MgCl2 (space group P42/mnm), (001) biaxial strain, ε = -1% / DFT (PBEsol) / average electron effective mass: 0.36 m₀
TiNb4Ru5 (space group P4/mmm), shear strain of +3.6% between the [001] and [100] directions / DFT (LDA) / density of states within about 0.2 eV of the Fermi energy: 0.978 states/eV per atom / E_strained − E_unstrained: 3.966 meV per atom / shearing stress: 2.468 GPa
Zr3Mo2WN6 (space group P3m1) / SevenNet-l3i5 (machine-learned potential) / ΔHf: -0.8 eV atom⁻¹
TiTa2NbO8 (space group Immm) / DFT (PBEsol) / density of states within about 0.4 eV of the Fermi energy: 0.519 states/eV per atom
Pt5NiSi3 (space group Amm2), -1% biaxial strain in the (001) plane / DFT (PBEsol) / density of states within about 0.2 eV of the Fermi energy: 0.218 states/eV per atom / E_strained − E_unstrained: 1.174 meV per atom / avg. in-plane stress (+ = tension): -1.455 GPa
Bi2O3 (space group P-3m1) / HSE06@PBE / calculated lowest direct bandgap: 2.456 eV [expt.: Bi2O3 (β, tetragonal, P-421c): band gap 2.58 eV]
YSc3InN5 (space group R3m) / SevenNet-0 (machine-learned potential) / mean atomic volume: 12 Å³ per atom
MnBiSbTe4, 2D sheet / DFT (PBE) / magnetization M: 0.7 μB per atom
In2Ga2P3As (space group R3m), -1.5% strain applied along the [0001] axis / DFT (PBEsol) / mean atomic volume: 23 Å³ per atom
fluorite ThO2, (001) biaxial strain, ε = -1% / DFT (r2SCAN) / mean atomic volume: 14 Å³ per atom [expt.: unstrained ThO2 (Fm-3m): volume 14.57 Å³/atom (diffraction)]
BiInS3, sheet, on the lattice of BiInSe3 / SCAN (remark: doubtful) / IP: 6.6 eV
In2SbAs (space group P4mm) / PBE+D3(BJ) (remark: without LO-TO splitting) / highest optical phonon frequency at Γ: 160 1/cm
Cd6SeSTe4 (space group P3) / DFT (PBE) (remark: doubtful: it includes the strain energy of another functional's geometry) / ΔHf: -0.5 eV atom⁻¹
TlGaTeSe (space group P4/mbm) / DFT (PBEsol) / mean atomic volume: 27 Å³ per atom
Na8MnAs4 (space group Fd-3m) / DFT (PBE) / maximum atom-resolved spin moment: 2.890 μ_B
HfVO4 (space group Cmmm), +1.5% uniaxial strain along [001] / DFT (PBE) / magnetization M: 0.2 μB per atom
Cs2CuInI6 (space group Fm-3m), at 1 GPa / MACE-MPA-0+D3(BJ) (machine-learned potential) / mean atomic volume: 38 Å³ per atom
SnZnO2 (space group P3m1) / DFT (r2SCAN) / hole conductivity effective mass (directional harmonic mean): 0.805 m₀
KBe3NiF9 (space group P-6c2) / PBE+U / maximum atom-resolved spin moment: 1.860 μ_B
Sr2HfZrO6 (space group I4/m) / PW91 / calculated Eg: 3.7 eV
TaMoN (space group P3m1) / PET-OMAD-S (machine-learned potential) (remark: without LO-TO splitting) / highest optical phonon frequency at Γ: 542 1/cm
cubic perovskite PbMoO3 / DFT (r2SCAN) / frequency of the lowest Γ-point optical mode (negative values denote imaginary frequencies): 32.21 1/cm
Hf2ZrTiO8 (space group P-4m2), at 1.5 GPa / DFT (PBE) / mean atomic volume: 11 Å³ per atom
Li2BiSbS4 (space group Pmma) / PET-OMAD-S (machine-learned potential) / mean atomic volume: 20 Å³ per atom
ZnSiBi2 (space group R3m) / revPBE / density of states within about 0.2 eV of the Fermi energy: 0.260 states/eV per atom / average Fermi velocity: 4.852 10⁵ m/s
AlSb (space group F-43m) / DFT (r2SCAN) / polycrystalline shear modulus in the Voigt-Reuss-Hill approximation: 32.48 GPa / modulus of elasticity (Hill average): 81.59 GPa / C11: 86.06 GPa / C12: 40.54 GPa / C44: 41.23 GPa [expt.: shear modulus 32.5 GPa (isotropic average), Young's modulus 83 GPa (polycrystal, 298 K), C11 89.4 GPa (ZnS type, single crystal, adiabatic), C12 43.4 GPa (single crystal, 300 K), C44 41.6 GPa (300 K)]
SnSi9 (space group I-4m2) / DFT (LDA) (remark: doubtful: the gap is so narrow that the bands may be inverted) / hole conductivity effective mass (directional harmonic mean): 0.203 m₀
GeO (space group Cmce) / rVV10 / hole conductivity effective mass (directional harmonic mean): 1.393 m₀
ScAlN2 (space group R-3m), (0001) biaxial strain, ε = +1% / DFT (LDA) / out-of-plane strain normal to (0001): -0.367 %
HfSnO4 (space group Cmmm), -1.2% strain applied along the [100] axis / HSE06@PBE / calculated lowest direct bandgap: 4.264 eV
Al2B2N3As (space group Pmm2) / PBE+D3(BJ) / mean atomic volume: 13 Å³ per atom
SrSc2TiO6 (space group Imm2) / MACE-MPA-0+D3(BJ) (machine-learned potential) / K0: 118 GPa